First-principles data

compound; space group; case; functional; result; expt.
TlHSe; Pm; on the lattice of CsHSe; AK13; computed minimum direct band gap 3.002 eV; -
1T-HfS2; P-3m1; -; DD-RSH-CAM; computed minimum direct band gap 2.803 eV; -
Be2Cd3STe4; Imm2; 2 GPa; hybrid DFT (HSE06); computed minimum direct band gap 1.927 eV; -
Sr3Al2As3P; C2; uniaxial [100] strain of +1.2%; r2SCANh; computed minimum direct band gap 2.006 eV; -
B2Ga2Al3As7; R3m; -; hybrid DFT (HSE06); computed minimum direct band gap 0.954 eV; -
ZnS; R3m; at the lattice parameters of ZnSe; hybrid DFT (HSE06); computed minimum direct band gap 2.722 eV; unstrained ZnS (zincblende, F-43m): band gap 3.8 eV (direct)
Fr5CuO2Te; P4/mmm; -3% biaxial strain in the (110) plane; hybrid DFT (HSE06); computed minimum direct band gap 1.555 eV; -
Sr3Sc2O6; I4/mmm; on the lattice of Sr3Al2O6; optPBE-vdW; computed minimum direct band gap 2.538 eV; -
ordered Sr0.5Ca0.5S; R-3m; -; DFT (r2SCAN); computed minimum direct band gap 3.474 eV; -
K2Na2ThS4; C2/m; -; DFT-PBEsol; computed minimum direct band gap 2.688 eV; -
Mg2Zn5S5Te2; R3m; -; hybrid DFT (HSE06); "computed minimum direct band gap 1.223 eV; m_h* (harmonic average over directions) 0.335 m0"; -
Cu2ZnBr4; I-42m; -; GFN1-xTB (tight binding); computed minimum direct band gap 2.848 eV; -
Cd3STe2; Imm2; (001)-plane biaxial strain: -1%; hybrid DFT (HSE06); "computed minimum direct band gap 1.345 eV; energy difference ΔE with respect to the unstrained lattice 0.900 meV/atom; average in-plane stress (σ_xx + σ_yy)/2 (tensile > 0) -0.457 GPa"; -
Na2LaO6I; R-3; +2% biaxial strain in the (11-20) plane; r2SCAN+rVV10; computed minimum direct band gap 3.429 eV; -
alpha-SrSiO3; C2/c; +1.2% biaxial strain in the (001) plane; OFR2; computed minimum direct band gap 4.702 eV; -
ordered In0.5Ga0.25Al0.25N; Pm; -; HISS+SOC; computed minimum direct band gap 2.414 eV; -
SiCO2Cl; C2/m; -; hybrid DFT (HSE06); computed minimum direct band gap 2.526 eV; -
Sr3Lu2O5Te; P4/mmm; at the lattice parameters of Sr3Sc2O5Te; r2SCANh; "computed minimum direct band gap 3.341 eV; median energy of optical excitations 7.868 eV"; -
Sr2LaTaO6; R-3; on the lattice of Ba2LaTaO6; vdW-DF-C09; computed minimum direct band gap 3.829 eV; -
Y2Ge2O7; C2/m; +2% biaxial strain in the (001) plane, other dimensions held; hybrid DFT (HSE06); "computed minimum direct band gap 5.704 eV; energy difference ΔE with respect to the unstrained lattice 10.45 meV/atom; average in-plane stress (σ_xx + σ_yy)/2 (tensile > 0) 5.718 GPa"; -
CsNaCdSnS4; I-4; -; revPBE0+SOC; computed minimum direct band gap 3.712 eV; -
zinc-blende MgSe; F-43m; +1.2% biaxial strain in the (111) plane; hybrid DFT (HSE06); computed minimum direct band gap 3.488 eV; unstrained MgSe (zincblende, F-43m): band gap 4.0 eV
Sr2GaNbO6; I4/m; -; DFT-PBEsol; computed minimum direct band gap 3.537 eV; band gap 3.8 eV (powder, diffuse reflectance)
GaAl2BN4; I-42m; -; hybrid DFT (HSE06); computed minimum direct band gap 4.370 eV; -
MgPb2I6; C2/m; -; HSE12s; computed minimum direct band gap 3.332 eV; -
YAsSe4; P-1; 0.5 GPa; DD-PBE0; computed minimum direct band gap 1.370 eV; -
BaSrCa2O2S2; P3m1; -; r2SCAN+D3(BJ); computed minimum direct band gap 3.768 eV; -
YPSe4; P-1; -; HSEsol; computed minimum direct band gap 2.201 eV; -
ordered CsAu3Se1.5S0.5; Cm; -; hybrid DFT (HSE06); computed minimum direct band gap 2.412 eV; -
Al6P2As3Sb; Pmm2; -; HISS; computed minimum direct band gap 1.526 eV; -
GeSi2C3; Cm; +2% biaxial strain in the (001) plane; GFN1-xTB (tight binding); computed minimum direct band gap 1.852 eV; -
Cd3Hg3Se5Te; P3m1; -; B3LYP; computed minimum direct band gap 0.150 eV; -